Compound	Space group	System	Functional	Volume [Å³/atom]	expt.
YInGe2O7	C2	-	r²SCAN+D3(BJ)	13.3	-
SrO2	Immm	-	r²SCAN	15.2	SrO2 (I4/mmm): volume 13.76 Å³/atom (diffraction)
LaRhP	I41md	under uniaxial strain of -2.4% in the [110] direction	HISS+SOC	20.0	-
RbO4Cl	I-42m	-	GGA-PBEsol	19.3	RbO4Cl (Pnma): volume 16.82 Å³/atom (diffraction)
VSi2	Cmcm	-	GGA-PBEsol	12.7	VSi2 (P6422): volume 12.82 Å³/atom (diffraction)
In2AuAg	Fm-3m	-	GGA-PBEsol	20.1	-
TaVSi2As2	P4mm	-	PET-OMat-S (machine-learned potential)	15.4	-
HfMn3CuZn	R3m	-	GGA-PBEsol	12.7	-
titanite-type CaAlSiO4F	-	-	r²SCAN	10.8	volume 10.75 Å³/atom (diffraction)
MgTe2	Pnnm	-	PET-OMAD-S (machine-learned potential)	29.5	MgTe2 (Pa-3): volume 28.89 Å³/atom (diffraction)
Sr2PbS4	P21/m	-	PET-MAD-S 1.6 (machine-learned potential)	28.0	-
K4H3F	I4/mmm	-	GGA-PBEsol	20.9	-